zinc-blende iron mononitride (F-43m, #216) by LDA -> volume 9.0 Å³ per atom [experimental value: volume 9.99 Å³/atom (diffraction)]
AuAg4In (C2/m) by r2SCAN -> volume 18.0 Å³ per atom
CrB-type nickel monoboride by MACE-MPA-0 (machine-learned potential) -> volume 7.9 Å³ per atom [experimental value: volume 8.02 Å³/atom (diffraction)]
K3Ag5F8 (Amm2, #38) by HSE06 -> volume 16.6 Å³ per atom
LaY3PtCu3 (Pmm2, #25) by PBEsol -> volume 21.8 Å³ per atom
ZnCPN (Fdd2, #43) by PBEsol -> volume 17.9 Å³ per atom
Zn2PbSnTe4 (P2/m, #10) by PET-OMAD-S (machine-learned potential) -> volume 27.0 Å³ per atom
Co4Ni2Pt3Cu (Cm) by r2SCAN -> volume 12.4 Å³ per atom
AgHg2BSe4 (I-4) by PET-MAD-S 1.6 (machine-learned potential) -> volume 24.1 Å³ per atom
MgPbTeSe (P-1) by SevenNet-l3i5 (machine-learned potential) -> volume 28.1 Å³ per atom
barium iridate (BaIrO3) (P6_3mc, #186) by BEEF-vdW -> volume 15.6 Å³ per atom [experimental value: BaIrO3 (Pm-3m): volume 13.79 Å³/atom (diffraction)]
CuAlSeTe (I212121) by r2SCAN -> volume 24.4 Å³ per atom